DFT results

Calculations on a sheet of Pb2SSe with PBEsol yield a mean distance to the nearest neighbour of 2.722 Å, a height between the outermost atoms of 2.773 Å, a lattice constant a of 4.249 Å, a lattice constant b of 4.256 Å and a mean distance from the Pb site to its first shell of neighbours of 2.918 Å. With PBEsol, we obtain for CdZnW2O8 in P2 ((100) biaxial strain, ε = +0.8%) a longest distance from Cd to its first shell of neighbours of 2.338 Å and a strain normal to the (100) plane of -0.817 %. With LAK, we obtain for In4PAs3 in Pmm2 ((001) plane strained biaxially by +3.6%, remaining dimensions unchanged) (remark: doubtful: so small a gap may close between the k-points) a calculated band gap of 0.0 eV. Calculations on MgSn4O5 in R3m with PBE yield a volume of 19 Å³/atom. With PBEsol, we obtain for a two-dimensional (2D) nanosheet of platinum ditelluride (PtTe2) (uniaxial strain of +0.75% parallel to the shortest primitive vector) a hole mass (harmonic mean over directions) of 0.471 m_e, an energy relative to the unstrained cell of 0.481 meV/atom and a uniaxial stress, positive in tension of 0.476 N/m. With PET-OMAD-S (machine-learned potential), we obtain for IrPb in R-3m a bulk modulus of 141 GPa. With PBE, we obtain for ZrGe3O8 in C222 ((001) biaxial strain, ε = +0.5%) an energy relative to the unstrained cell of 0.317 meV/atom and a mean in-plane stress, positive in tension of 1.091 GPa. With LDA, we obtain for MoSSe in P-6m2 a volume of 18 Å³/atom. Calculations on PbSi2N4 in P21/m with GFN1-xTB (tight binding) yield an electron effective mass of 0.62 m_e. With PBE, we obtain for ScInAlN3 in P3m1 ((10-10) biaxial strain, ε = -2.25%) an electron effective mass of 0.53 m_e. With GLLB-SC, we obtain for CuTaS3 in Pnma an electron effective mass of 0.92 m_e. Calculations on Cd3Zn2S5 in I4/mmm with LDA yield a formation energy of -0.6 eV/atom. With HSE06, we obtain for selenium (Se) in P3_121 ((0001) biaxial strain, ε = -2%) a calculated band gap of 0.9 eV. As measured, unstrained Se (P3121) has a band gap of 1.85 eV. With PBEsol, we obtain for a two-dimensional (2D) nanosheet of PtSnS4 a calculated smallest direct gap of 1.690 eV. With PET-OMat-S (machine-learned potential), we obtain for Ga4N2PAs in Pm ((010) biaxial strain, ε = +0.8%) an energy relative to the unstrained cell of 1.219 meV/atom and a mean in-plane stress, positive in tension of 1.407 GPa. Calculations on CsCl-type RbI in Pm-3m with GLLB-SC yield an electron effective mass of 0.33 m_e. As measured, RbI (Fm-3m) has an electron mass of 0.72 m_e (polaron mass, cyclotron resonance). With LAK, we obtain for Sc4YN5 in I4/mmm (ε_[001] = -0.5%, uniaxial) a calculated smallest direct gap of 0.599 eV. Calculations on ScGaAl2O6 in R3 with MACE-MPA-0+D3(BJ) (machine-learned potential) (remark: without LO-TO splitting) yield a highest zone-center phonon of 694 cm-1. Calculations on ScInN2 in Cm with LDA yield a density of 5.469 g/cm³, a mean distance to the nearest neighbour of 2.091 Å, a lattice constant a of 12.31 Å, a lattice constant b of 3.517 Å, a lattice constant c of 8.077 Å and a β of the conventional cell of 101.9 °. With SevenNet-0 (machine-learned potential), we obtain for Y2HfGeO7 in Cm a shear modulus (Hill average) of 37.18 GPa, a Young's modulus (Hill average) of 99.98 GPa, a Poisson's ratio (Hill average) of 0.345, a longitudinal speed of sound in a polycrystal of 5.456 km/s, a transverse speed of sound in a polycrystal of 2.656 km/s and an elastic Debye temperature of 356.4 K. With PET-OMAD-S (machine-learned potential), we obtain for orthorhombic TiNiSi ((001) plane strained biaxially by +2%, remaining dimensions unchanged) an energy relative to the unstrained cell of 12.06 meV/atom and a mean in-plane stress, positive in tension of 7.223 GPa. Calculations on SnGe5N8 in R-3m with LDA yield a lattice constant a of 5.867 Å, a lattice constant c of 14.49 Å, a density of 6.848 g/cm³, a mean distance to the nearest neighbour of 1.932 Å, a shortest distance from Sn to its first shell of neighbours of 2.089 Å and a longest distance from Sn to its first shell of neighbours of 2.089 Å. Calculations on Mn2ZnAl in P4/mmm with PW91 yield a density of states within about 0.2 eV of the Fermi level of 0.687 states/eV per atom, a mean Fermi velocity of 3.777 10⁵ m/s, a spin polarisation near the Fermi level of -46.42 % and a largest spin moment on one atom of 2.524 μB. With r2SCAN, we obtain for TiZrS4 in P-3m1 (+2.4% biaxial strain in the (0001) plane, other dimensions held) a calculated smallest direct gap of 0.561 eV.